Calculated properties

rev-vdW-DF2 predicts that In3Ni3Rh3ScY2 in Imm2 (+0.5% biaxial strain in the (010) plane) has a density of states within about 0.4 eV of the Fermi energy of 0.667 states/eV per atom.
HSE06 predicts that WTa3Hf2C6 in P-3m1 has a calculated bandgap of 0.00 eV.
HSE06 predicts that ordered In0.8Ga0.2P0.8Sb0.2 in Imm2 (at 6 GPa) has a calculated bandgap of 1.17 eV.
GW (G₀W₀@HSE06) predicts that chalcopyrite AgAlSe2 in I-42d has a calculated bandgap of 2.76 eV. Measurements on it find a band gap of 2.55 eV.
r²SCAN gives ScSn2TaO6 in Amm2 a calculated bandgap of 2.72 eV.
rev-vdW-DF2 gives CsCl-type FeSi (+2% biaxial strain in the (111) plane, other dimensions held) (remark: doubtful) an average Fermi velocity of 1.745 10⁵ m/s.
PBEsol+D3 gives CuSiSO2 in Pmc2_1 a density of states within about 0.2 eV of the Fermi energy of 0.464 states/eV per atom.
r²SCAN predicts that Ni2PtPd in P4/mmm (on the lattice of FePtNi2) has a net spin moment of 0.58 μ_B/atom.
HSE06 predicts that Ga3Co4Ge in P4/mmm (+1% uniaxial strain along [110], other dimensions held) has a density of states within about 0.2 eV of the Fermi energy of 0.329 states/eV per atom, a spin polarisation in the vicinity of the Fermi level of -19.96 % and a largest single-site spin moment (m_max) of 1.110 μ_B.
GGA-PBEsol gives Pb2AcLiSe4 in I4/mmm a single-crystal elastic constant C13 of 14.57 GPa, a single-crystal elastic constant C33 of 96.81 GPa, a single-crystal elastic constant C44 of 12.97 GPa, a Poisson's ratio (Voigt–Reuss–Hill average) of 0.285, an isotropic aggregate V_P of 3.376 km s⁻¹ and a polycrystalline transverse sound velocity of 1.851 km s⁻¹.
LDA predicts that In2AsSb in P3m1 has an average volume per atom of 30.1 Å3/atom.
HSE06 gives TaLuSe4 in P2/c (remark: without LO-TO splitting) an ω_max(Γ) of 272 cm-1.
HSE06+D3 gives In2TeS4 in C2/m (-2.25% biaxial strain in the (001) plane, other dimensions held) (remark: without LO-TO splitting) an ω_max(Γ) of 364 cm-1.
DSH predicts that YOI in R-3m has a calculated direct band gap of 4.107 eV.
r²SCAN gives CsRbSeF6 in P3m1 (remark: doubtful) a hole effective mass (harmonic mean over directions) of 4.410 mₑ.
PBEsol+DMFT gives TiWC2 in Amm2 a largest local d moment surviving at long times in the paramagnet of 0.095 μ_B, a maximum short-time (τ = 0) d-shell moment of 1.510 μ_B and a mass enhancement m*/m of 1.059.
GGA-PBEsol gives MgAgSr2 in P4/mmm an E_form of -0.13 eV/atom.
r²SCAN+SOC gives Cu3RhMg4 in P4/mmm an average volume per atom of 15.0 Å3/atom.
SCAN+rVV10 predicts that Na2ZnGeTe4 in I-4 has an average volume per atom of 32.4 Å3/atom.
HSE06 gives MgSc2Pd3 in P4/mmm (at 5 GPa) an average volume per atom of 16.7 Å3/atom.
PBEsol+D3 gives MgGeN2 in R-3m (+1% uniaxial strain along [11-20], other dimensions held) a ΔE vs. the undeformed cell of 1.292 meV/atom and a σ (uniaxial, tension positive) of 4.307 GPa.
SevenNet-0 (machine-learned potential) gives SnMoW in I4/mmm (at 4.5 GPa) a lowest q = 0 optical phonon frequency ν_opt (minus sign if imaginary) of 19.17 cm-1.
MACE-MPA-0+D3(BJ) (machine-learned potential) predicts that PbCd4Te5 in R3m (remark: without LO-TO splitting) has an ω_max(Γ) of 159 cm-1.
WC gives Al4YZn in Immm (remark: doubtful: it includes the strain energy of another functional's geometry) an E_form of -0.22 eV/atom.